Computed values

When B2Te5 (space group I4/m) is calculated with PET-OMat-S (machine-learned potential), the Voigt–Reuss–Hill shear modulus is 16.89 GPa, the isotropic Young's modulus in the Voigt–Reuss–Hill (VRH) scheme is 41.87 GPa, the C11 is 55.28 GPa, the C12 is -0.15 GPa, the C13 is 12.29 GPa and the C33 is 96.57 GPa.
When Sr2MnNiO6 (space group P4/mmm) is calculated with SevenNet-l3i5 (machine-learned potential), the Voigt–Reuss–Hill shear modulus is 55.12 GPa, the isotropic Young's modulus in the Voigt–Reuss–Hill (VRH) scheme is 142.8 GPa, the C11 is 184.3 GPa, the C12 is 88.85 GPa, the C13 is 82.90 GPa and the C33 is 169.0 GPa.
When cubic Ga4SbP3 (space group P-43m) (in the unit cell of Al4SbP3) is calculated with DFT-PBEsol, the Voigt–Reuss–Hill shear modulus is 44.65 GPa, the isotropic Young's modulus in the Voigt–Reuss–Hill (VRH) scheme is 110.0 GPa, the C11 is 111.3 GPa, the C12 is 47.17 GPa and the C44 is 55.74 GPa.
When orthorhombic TiMn5Sn2 (space group Amm2) is calculated with PET-OMat-S (machine-learned potential), the Voigt–Reuss–Hill shear modulus is 48.81 GPa and the isotropic Young's modulus in the Voigt–Reuss–Hill (VRH) scheme is 117.2 GPa.
We ran EAM (force field) on rhombohedral W3Mo3Co7 (space group R3m) and found that its Voigt–Reuss–Hill shear modulus is 80.22 GPa, its isotropic Young's modulus in the Voigt–Reuss–Hill (VRH) scheme is 213.2 GPa, its C11 is 358.1 GPa, its C12 is 166.6 GPa, its C13 is 133.7 GPa and its C33 is 299.9 GPa.
When hexagonal NaAuHg (space group P-6m2) is calculated with SevenNet-0 (machine-learned potential), the Voigt–Reuss–Hill shear modulus is 11.77 GPa, the isotropic Young's modulus in the Voigt–Reuss–Hill (VRH) scheme is 30.94 GPa, the C11 is 75.16 GPa, the C12 is 43.84 GPa, the C13 is 16.89 GPa and the C33 is 19.76 GPa.
When hexagonal AuAg3In2 (space group P-6m2) is calculated with MACE-MPA-0 (machine-learned potential), the Voigt–Reuss–Hill shear modulus is 8.48 GPa, the isotropic Young's modulus in the Voigt–Reuss–Hill (VRH) scheme is 24.47 GPa, the C11 is 90.34 GPa, the C12 is 81.35 GPa, the C13 is 44.18 GPa and the C33 is 117.9 GPa.
We ran DFT-PBE on trigonal YSc2N3 (space group P-3m1) (remark: doubtful) and found that its Voigt–Reuss–Hill shear modulus is 137.4 GPa, its isotropic Young's modulus in the Voigt–Reuss–Hill (VRH) scheme is 329.4 GPa, its C11 is 365.6 GPa, its C12 is 94.61 GPa, its C13 is 84.58 GPa and its C33 is 383.8 GPa.
When rhombohedral InNO3 (space group R3m) is calculated with DFT-PBEsol, the Voigt–Reuss–Hill shear modulus is 4.73 GPa, the isotropic Young's modulus in the Voigt–Reuss–Hill (VRH) scheme is 12.96 GPa, the maximum phonon frequency at Γ (simulation cell) is 1348 cm^-1, the polycrystalline Poisson's ratio ν (Hill average) is 0.369, the polycrystalline P-wave velocity is 2.508 km/s and the transverse wave speed cT in a polycrystalline solid is 1.141 km/s.
When LaScMn2O6 (space group P-3m1) is calculated with MACE-MPA-0 (machine-learned potential), the Voigt–Reuss–Hill shear modulus is 57.00 GPa, the isotropic Young's modulus in the Voigt–Reuss–Hill (VRH) scheme is 151.3 GPa, the C11 is 200.5 GPa, the C12 is 112.8 GPa, the C13 is 117.8 GPa and the C33 is 221.4 GPa.
We ran MACE-MPA-0 (machine-learned potential) on tetragonal SrPbSn2O6 (space group P4/mmm) and found that its Voigt–Reuss–Hill shear modulus is 81.79 GPa, its isotropic Young's modulus in the Voigt–Reuss–Hill (VRH) scheme is 205.5 GPa, its C11 is 260.8 GPa, its C12 is 80.32 GPa, its C13 is 80.14 GPa and its C33 is 262.9 GPa.
We ran PET-OMAD-S (machine-learned potential) on tetragonal Hg4ZnTe5 (space group I-4m2) and found that its Voigt–Reuss–Hill shear modulus is 13.67 GPa, its isotropic Young's modulus in the Voigt–Reuss–Hill (VRH) scheme is 36.98 GPa, its C11 is 64.22 GPa, its C12 is 24.46 GPa, its C13 is 36.47 GPa and its C33 is 54.58 GPa.
When cubic ScN (scandium nitride) (space group Fm-3m) (in the unit cell of TiN) is calculated with SevenNet-l3i5 (machine-learned potential), the Voigt–Reuss–Hill shear modulus is 214.6 GPa, the isotropic Young's modulus in the Voigt–Reuss–Hill (VRH) scheme is 550.6 GPa, the C11 is 844.4 GPa, the C12 is 212.4 GPa, the C44 is 164.8 GPa and the polycrystalline Poisson's ratio ν (Hill average) is 0.283.
When trigonal Cu2InAlO4 (space group P-3m1) is calculated with SevenNet-l3i5 (machine-learned potential), the Voigt–Reuss–Hill shear modulus is 47.84 GPa, the isotropic Young's modulus in the Voigt–Reuss–Hill (VRH) scheme is 129.5 GPa, the C11 is 188.2 GPa, the C12 is 93.66 GPa, the C13 is 102.5 GPa and the C33 is 448.3 GPa.
We ran PBE+D3(BJ) on zinc-blende GaN (space group F-43m) (at 4 GPa) and found that its Voigt–Reuss–Hill shear modulus is 102.4 GPa, its isotropic Young's modulus in the Voigt–Reuss–Hill (VRH) scheme is 261.4 GPa, its C11 is 273.9 GPa, its C12 is 155.8 GPa and its C44 is 148.0 GPa. Experimentally, GaN (F-43m) has a Young's modulus of 293 GPa (film, Berkovich nanoindentation), a C12 of 149 GPa (film, 515 nm, 295 K, surface Brillouin scattering) and a C44 of 157.7 GPa (film, 515 nm, 295 K, surface Brillouin scattering). Experimentally, GaN (F-43m) at ambient pressure has a C11 of 285 GPa (4.7 K, picosecond acoustics). Experimentally, GaN (P63mc) at ambient pressure has a shear modulus of 123 GPa (isotropic average of measured elastic constants).
When hexagonal RuCoSn2 (space group P6/mmm) is calculated with MACE-MPA-0 (machine-learned potential), the Voigt–Reuss–Hill shear modulus is 56.87 GPa, the isotropic Young's modulus in the Voigt–Reuss–Hill (VRH) scheme is 150.1 GPa, the C11 is 214.1 GPa, the C12 is 127.4 GPa, the C13 is 76.04 GPa and the C33 is 259.1 GPa.
When BeSe (space group Fm-3m) is calculated with PBEsol+D3, the Voigt–Reuss–Hill shear modulus is 77.85 GPa, the isotropic Young's modulus in the Voigt–Reuss–Hill (VRH) scheme is 184.2 GPa, the energy relative to zinc blende is 458.2 meV atom⁻¹, the polycrystalline Poisson's ratio ν (Hill average) is 0.183, the polycrystalline P-wave velocity is 6.250 km/s and the transverse wave speed cT in a polycrystalline solid is 3.892 km/s.
We ran PET-OMat-S (machine-learned potential) on tetragonal Pb2FeTaO6 (lead iron tantalate) (space group P4/mmm) and found that its Voigt–Reuss–Hill shear modulus is 78.57 GPa, its isotropic Young's modulus in the Voigt–Reuss–Hill (VRH) scheme is 202.5 GPa, its C11 is 309.5 GPa, its C12 is 101.3 GPa, its C13 is 97.28 GPa and its C33 is 237.8 GPa.
When GaP (space group P63mc) (on the lattice of InP) is calculated with GFN1-xTB (tight binding), the Voigt–Reuss–Hill shear modulus is 28.48 GPa, the isotropic Young's modulus in the Voigt–Reuss–Hill (VRH) scheme is 64.51 GPa, the C11 is 71.16 GPa, the C12 is 11.92 GPa, the C13 is 7.15 GPa and the C33 is 68.95 GPa. In experiments on unstrained GaP (F-43m), the shear modulus is 56 GPa (polycrystal, 298 K) and the Young's modulus is 140 GPa.
We ran MACE-MPA-0 (machine-learned potential) on trigonal CrMoN2 (space group P-3m1) (P-3m1 configuration, 12% heteroatomic pairs) and found that its Voigt–Reuss–Hill shear modulus is 168.4 GPa, its isotropic Young's modulus in the Voigt–Reuss–Hill (VRH) scheme is 437.3 GPa, its maximum phonon frequency at Γ (simulation cell) is 596.6 cm^-1, its configurational energy relative to the ordered P3m1 structure containing 12% unlike pairs is -2.615 meV atom⁻¹, its polycrystalline Poisson's ratio ν (Hill average) is 0.298 and its polycrystalline P-wave velocity is 8.612 km/s.
When cubic SnSiO4 (space group F-43m) is calculated with rigid-ion Morse (force field), the Voigt–Reuss–Hill shear modulus is 23.36 GPa, the isotropic Young's modulus in the Voigt–Reuss–Hill (VRH) scheme is 64.89 GPa, the C11 is 113.3 GPa, the C12 is 89.58 GPa, the C44 is 36.68 GPa and the polycrystalline Poisson's ratio ν (Hill average) is 0.389.
When hexagonal In2GaAlSe6 (space group P-6m2) is calculated with PBE+D3(BJ)-ATM, the Voigt–Reuss–Hill shear modulus is 19.12 GPa, the isotropic Young's modulus in the Voigt–Reuss–Hill (VRH) scheme is 51.98 GPa, the C11 is 83.73 GPa, the C12 is 66.90 GPa, the C13 is 34.16 GPa and the C33 is 117.3 GPa.
When trigonal Ga8Te2Se5S (space group P3m1) is calculated with PET-MAD-S 1.6+D3(BJ) (machine-learned potential), the Voigt–Reuss–Hill shear modulus is 19.35 GPa, the isotropic Young's modulus in the Voigt–Reuss–Hill (VRH) scheme is 48.23 GPa, the C11 is 91.97 GPa, the C12 is 23.82 GPa, the C13 is 10.25 GPa and the C33 is 40.21 GPa.
When Ta2Nb3N5 (space group Cm) is calculated with PET-MAD-S 1.6 (machine-learned potential), the Voigt–Reuss–Hill shear modulus is 212.8 GPa and the isotropic Young's modulus in the Voigt–Reuss–Hill (VRH) scheme is 509.5 GPa.